Calculations on Li2GeSSe2 [Imm2] with r2SCAN meta-GGA yield a ρ_calc of 3.438 g/cm^3, an average nearest-neighbor distance ⟨dNN⟩ of 2.371 Å, a lattice parameter along the a axis of 3.803 Å, a lattice parameter b of 11.99 Å, a cell parameter along the c axis of 5.856 Å and an average of the 4 shortest interatomic distances from the Li site of 2.499 Å.
With GGA-PBEsol, we obtain for AlNiP [P-6m2] (keeping the MgNiP lattice) a min. optical phonon freq. at Γ (imag. as negative) of 58.27 cm⁻¹.
With PET-MAD-S 1.6 (machine-learned potential), we obtain for GePb4Sn3 [Amm2] (under biaxial strain of -2.4% in the (010) plane) (remark: without LO-TO splitting) a highest phonon wavenumber at q = 0 (without LO–TO splitting) of 203 cm⁻¹.
Calculations on MoPtW2 [P4/mmm] with SOGGA yield a product of resistivity and electron mean free path along the c direction of 6.347 10⁻¹⁶ Ω m².
Calculations on BrClGe3S2 [Cm] with DFT-LDA yield a min. optical phonon freq. at Γ (imag. as negative) of 23.55 cm⁻¹.
Calculations on InAl3N2As2 [P3m1] with PET-OMAD-S (machine-learned potential) yield a volume of 17.4 Å3/atom.
With GGA-PBEsol, we obtain for zinc germanate [Imma] (remark: without LO-TO splitting) a highest phonon wavenumber at q = 0 (without LO–TO splitting) of 744 cm⁻¹. Experimentally, Zn2GeO4 (R-3) has a highest zone-centre phonon of 802 cm⁻¹ (micro-Raman).
With GGA-PBEsol, we obtain for Al2Cu2Rh [P3m1] (remark: without LO-TO splitting) a highest phonon wavenumber at q = 0 (without LO–TO splitting) of 377 cm⁻¹.